First-principles data

ZnO [R3̄m, #166] (at the lattice parameters of NiO) was studied in SevenNet-l3i5 (machine-learned potential), where its longitudinal wave speed cL in a polycrystal equals 6.965 km s⁻¹, its aggregate shear-wave velocity VS equals 3.323 km s⁻¹ and its ΘD (elastic) equals 526.9 K. Measurements on unstrained ZnO (P63mc) find a Debye temperature of 440 K (calorimetric, adiabatic calorimetry below 20 K). Measurements on unstrained ZnO (wurtzite, P63mc) find a transverse speed of sound of 2.833 km/s (single crystal, 293 K, Hill average from single-crystal constants, ultrasonic pulse). Measurements on unstrained ZnO (zincite, P63mc) find a longitudinal speed of sound of 6.4 km/s.

Within MACE-MPA-0 (machine-learned potential), LiIn [Pm3̄m, #221] (at the lattice parameters of RhIn) is found to have a longitudinal wave speed cL in a polycrystal of 4.324 km s⁻¹, an aggregate shear-wave velocity VS of 2.309 km s⁻¹ and a ΘD (elastic) of 298.7 K.

Within DFT-PBEsol, Rb₂AgInBr₆ [Fm3̄m, #225] (at the lattice parameters of Cs₂AgInBr₆) (remark: doubtful) is found to have a longitudinal wave speed cL in a polycrystal of 2.755 km s⁻¹, an aggregate shear-wave velocity VS of 1.127 km s⁻¹ and a ΘD (elastic) of 119.0 K.

Within PET-OMat-S+D3(BJ) (machine-learned potential), vacancy-ordered double perovskite Rb₂SnBr₆ is found to have a longitudinal wave speed cL in a polycrystal of 2.387 km s⁻¹, an aggregate shear-wave velocity VS of 1.270 km s⁻¹ and a ΘD (elastic) of 130.3 K.

Within PET-OMat-S (machine-learned potential), CoRu₂O₄ [Fd3̄m, #227] is found to have a longitudinal wave speed cL in a polycrystal of 5.175 km s⁻¹, an aggregate shear-wave velocity VS of 1.253 km s⁻¹ and a ΘD (elastic) of 190.1 K.

Within MACE-MPA-0 (machine-learned potential), pyrite-type PtSb₂ is found to have a longitudinal wave speed cL in a polycrystal of 3.877 km s⁻¹, an aggregate shear-wave velocity VS of 2.133 km s⁻¹ and a ΘD (elastic) of 247.3 K. Experimentally, it has a Debye temperature of 325 K (single crystal, 300 K, calorimetric, approximate, heat capacity).

4H-GeC [P6₃mc, #186] (P63mc (form 2) before relaxation) was studied in DFT-r2SCAN, where its longitudinal wave speed cL in a polycrystal equals 8.310 km s⁻¹, its aggregate shear-wave velocity VS equals 5.258 km s⁻¹ and its ΘD (elastic) equals 754.2 K.

Within PET-OMat-S (machine-learned potential), SrSi2 [P4332] is found to have a longitudinal wave speed cL in a polycrystal of 5.396 km s⁻¹, an aggregate shear-wave velocity VS of 2.977 km s⁻¹ and a ΘD (elastic) of 344.7 K. In the lab, it shows a Debye temperature of 380 K (polycrystal, from elastic constants, quoted from Hashimoto et al.).

Within DFT-PBEsol, zinc-blende SiC is found to have a longitudinal wave speed cL in a polycrystal of 12.10 km s⁻¹, an aggregate shear-wave velocity VS of 7.629 km s⁻¹ and a ΘD (elastic) of 1147 K. Experimentally, SiC (F-43m) has a longitudinal speed of sound of 11.2 km/s (cubic) and a Debye temperature of 1200 K (3C). Experimentally, SiC (phase not stated) has a transverse speed of sound of 7700 m/s, or 7.7 km/s (ceramic, hot-pressed).

Within PET-OMAD-S (machine-learned potential), spinel-type Li₂MoO₄ is found to have a longitudinal wave speed cL in a polycrystal of 5.966 km s⁻¹, an aggregate shear-wave velocity VS of 3.364 km s⁻¹ and a ΘD (elastic) of 507.9 K.

Within PET-OMat-S (machine-learned potential), L12 Pd₃Fe [Pm3̄m, #221] is found to have a longitudinal wave speed cL in a polycrystal of 4.684 km s⁻¹, an aggregate shear-wave velocity VS of 2.487 km s⁻¹ and a ΘD (elastic) of 337.8 K.

Within MACE-MPA-0 (machine-learned potential), rock-salt InAs [Fm3̄m, #225] is found to have a longitudinal wave speed cL in a polycrystal of 3.835 km s⁻¹, an aggregate shear-wave velocity VS of 1.997 km s⁻¹ and a ΘD (elastic) of 232.7 K. In the lab, InAs (F-43m) shows a longitudinal speed of sound of 4.28 km/s, a transverse speed of sound of 2.35 km/s and a Debye temperature of 248 K.